Calculated properties

Sr₂AsH (P4/mmm), (001) in-plane biaxial strain of -1% / DFT-LDA / volume 24 Å3/atom
HfZrS₄ (P2₁/m) / DFT (PBEsol) / volume 19 Å3/atom
Zn3SSeTe (P3m1) / SevenNet-0 (machine-learned potential) / volume 20 Å3/atom
WS3 (P-421m) / PET-MAD-S 1.6 (machine-learned potential) (remark: doubtful) / volume 33 Å3/atom
BaSi (Cmcm) / PET-OMat-S (machine-learned potential) / volume 32 Å3/atom [experimental value: volume 30.97 Å³/atom (diffraction)]
baddeleyite-type TiO₂ / PET-OMAD-S (machine-learned potential) / volume 10 Å3/atom [experimental value: volume 8.68 Å³/atom (diffraction)]
Ni2CuSn (P3m1) / r2SCAN meta-GGA / volume 13 Å3/atom [experimental value: Ni2CuSn (Fm-3m): volume 13.05 Å³/atom (diffraction)]
Pb₃Sn₃STe₅ (Pmmm), uniaxial strain ε = -0.75% along [001] / PET-OMAD-S (machine-learned potential) / volume 31 Å3/atom